{"compound": "NaLiTa2S4", "space_group": "P-3m1", "method": "DFT-PBEsol", "electron band mass [m0]": 0.50}
{"compound": "Au2GeSe3", "space_group": "Cmc21", "system": "-0.75% biaxial strain in the (100) plane", "method": "r²SCAN+D3(BJ)", "electron band mass [m0]": 0.34}
{"compound": "BeCu2PbS4", "space_group": "I-42m", "method": "DFT-r2SCAN", "density [g/cc]": 5.126, "⟨dNN⟩ [angstrom]": 2.225, "length of lattice vector a [angstrom]": 5.384, "lattice parameter c [angstrom]": 10.54, "average Pb-site bond length (4 nearest neighbors) [angstrom]": 2.613}
{"compound": "Cd2Mg6S5Te3", "space_group": "P3m1", "system": "-0.5% biaxial strain in the (0001) plane", "method": "DFT-r2SCAN", "hole eff. mass (directional harmonic avg.) [m0]": 0.381, "strain energy Es [meV atom⁻¹]": 0.422, "mean in-plane stress σ∥ (positive = tensile) [GPa]": -0.442}
{"compound": "MoPt12", "space_group": "Im-3", "method": "DFT-PBEsol", "volume per atom [Å^3/atom]": 15}
{"compound": "C16H11ClO", "space_group": "P1", "method": "HSE06+D3(BJ)", "calculated band gap [eV]": 3.1}
{"compound": "GaAl2P3", "space_group": "P3m1", "method": "GFN1-xTB (tight binding)", "volume per atom [Å^3/atom]": 22}
{"compound": "Mg3HgN2O", "space_group": "P4/mmm", "method": "DFT-PBEsol", "enthalpy of formation [eV per atom]": -1.0}
{"compound": "Mn5Fe2Ni7", "space_group": "P4/mmm", "method": "MEAM (force field)", "remark": "without LO-TO splitting", "maximum zone-center phonon frequency (no LO-TO splitting) [1/cm]": 305}
{"compound": "LaBi2O4Cl", "space_group": "P4/mmm", "system": "-0.5% biaxial strain in the (001) plane", "method": "HISS", "calculated Eg (direct) [eV]": 3.288, "hole eff. mass (directional harmonic avg.) [m0]": 0.879, "median energy of optical transitions [eV]": 8.083, "observed": "unstrained LaBi2O4Cl (P21/c): band gap = 2.79 eV (powder, optical absorption edge)"}
{"compound": "CeIrGa3", "space_group": "I4mm", "method": "HISS", "remark": "doubtful: the cells may be in different spin or electronic states, so their differences needn't come from the stated change", "electronic density of states near the Fermi level (within about 0.2 eV) [states/eV per atom]": 0.580}
{"compound": "Ta4P5", "space_group": "I4/m", "method": "DFT (LDA)", "electronic density of states near the Fermi level (within about 0.2 eV) [states/eV per atom]": 0.485}
{"compound": "TiPtIn", "space_group": "P63/mmc", "method": "PBEsol+DMFT", "largest long-lived d-shell local moment in the paramagnetic state [μ_B]": 0.276, "maximum equal-time d-shell moment [μ_B]": 1.648, "ratio of the quasiparticle effective mass to the band mass": 1.245}
{"compound": "UPSe", "space_group": "P4/nmm", "method": "DFT (LDA)", "electronic density of states near the Fermi level (within about 0.2 eV) [states/eV per atom]": 2.029, "spin polarization P close to the Fermi level [%]": 74.75, "maximum local spin moment [μ_B]": 1.659, "observed": "ordered moment = 1.4 μB (ZrSiS type, for U)"}
{"compound": "Fe2ClI5", "space_group": "Amm2", "method": "rev-vdW-DF2", "volume per atom [Å^3/atom]": 31}
{"compound": "BaTiTe3", "space_group": "P3m1", "method": "DFT-r2SCAN", "density [g/cc]": 5.540, "⟨dNN⟩ [angstrom]": 2.967, "length of lattice vector a [angstrom]": 4.928, "lattice parameter c [angstrom]": 8.096, "mean radius of the first coordination shell around the tellurium site [angstrom]": 3.172}
{"compound": "WPd7", "space_group": "I4/mmm", "system": "at 6 GPa", "method": "DFT-r2SCAN", "volume per atom [Å^3/atom]": 15}
{"compound": "RuAgP", "space_group": "F-43m", "method": "DFT-r2SCAN", "enthalpy of formation [eV per atom]": 0.1}
{"compound": "CuFeBi", "space_group": "P4/nmm", "method": "DFT-r2SCAN", "electronic density of states near the Fermi level (within about 0.2 eV) [states/eV per atom]": 0.403, "spin polarization P close to the Fermi level [%]": -22.89, "isotropic shear modulus μ (Hill approximation) [GPa]": 33.90, "Young's modulus (Voigt–Reuss–Hill average) [GPa]": 88.42, "elastic stiffness coefficient c11 [GPa]": 130.0, "elastic stiffness coefficient c12 [GPa]": 79.15}
{"compound": "BaCa2Zn2MgCd", "space_group": "R3m", "method": "DFT (LDA)", "electronic density of states near the Fermi level (within about 0.2 eV) [states/eV per atom]": 0.882}
{"compound": "Mn4FeAl2O", "space_group": "P-3m1", "method": "PBEsol+DMFT", "largest long-lived d-shell local moment in the paramagnetic state [μ_B]": 3.132, "maximum equal-time d-shell moment [μ_B]": 3.426}
{"compound": "TaSn2S2Se4", "space_group": "Cm", "method": "DFT-r2SCAN", "electronic density of states near the Fermi level (within about 0.2 eV) [states/eV per atom]": 0.204}
{"compound": "CO2", "space_group": "P42/mnm", "method": "DFT (LDA)", "volume per atom [Å^3/atom]": 11, "observed": "CO2 (Pa-3): volume = 14.82 Å³/atom (150 K, diffraction)"}
{"compound": "rock salt YSe", "space_group": "Fm-3m", "method": "PET-MAD-S 1.6 (machine-learned potential)", "remark": "without LO-TO splitting", "maximum zone-center phonon frequency (no LO-TO splitting) [1/cm]": 203}
{"compound": "Sn2TiO4", "space_group": "P42/mbc", "system": "+1.5% uniaxial strain along [110]", "method": "GLLB-SC", "calculated Eg (direct) [eV]": 1.990, "observed": "Sn2TiO4 (P42/mbc): optical gap = 1.5 eV (roughly, the onset of the photovoltage, at an unstated temperature, by surface photovoltage spectroscopy, on a powder)"}
{"compound": "Ga4SbBi3", "space_group": "R3m", "method": "DFT-r2SCAN", "length of lattice vector a [angstrom]": 4.452, "lattice parameter c [angstrom]": 43.62, "density [g/cc]": 6.836, "⟨dNN⟩ [angstrom]": 2.713, "smallest first-neighbour distance of gallium [angstrom]": 2.664, "maximum first-shell Ga–neighbour separation r_max [angstrom]": 2.751}
{"compound": "ZnHfN2", "space_group": "I41/amd", "method": "PET-MAD-S 1.6 (machine-learned potential)", "incompressibility [GPa]": 182}
{"compound": "CaAg6Pb2", "space_group": "P4/mmm", "method": "WC", "remark": "doubtful: the k-mesh, or the interpolation on it, may be too coarse", "electronic density of states near the Fermi level (within about 0.2 eV) [states/eV per atom]": 0.357}
{"compound": "Ag2AlGaGeO6", "space_group": "C2", "method": "DFT-r2SCAN", "average Al-site bond length (6 nearest neighbors) [angstrom]": 1.920}
{"compound": "SrMg3PbN4", "space_group": "P1", "system": "Cm order with 36% unlike pairs", "method": "DFT-PBEsol", "remark": "doubtful: it relaxed to a cell whose proportions differ from the given one's by over 8%", "total energy with respect to the Cm configuration with 46% unlike-atom pairs [meV atom⁻¹]": -0.001}
{"compound": "Li5MnPt6", "space_group": "Immm", "method": "HSE12", "remark": "not the ground state", "net magnetic moment μ [μB/atom]": 0.4}
{"compound": "C13H11Br2N2Sb", "space_group": "Cm", "method": "DFT (LDA)", "remark": "doubtful", "hole eff. mass (directional harmonic avg.) [m0]": 5.067}